Eu2O6S in C2/c was studied in RPBE, where its volume equals 13.4 Å3/atom. In experiments on it, the volume is 12.36 Å³/atom (diffraction).
Within r²SCAN, chalcopyrite CuFeS2 is found to have a ΔEf of -0.55 eV/atom. As measured, CuFeS2 (I-42d) has a formation enthalpy of -194 kJ/mol (at 298.15 K, from equilibrium measurements).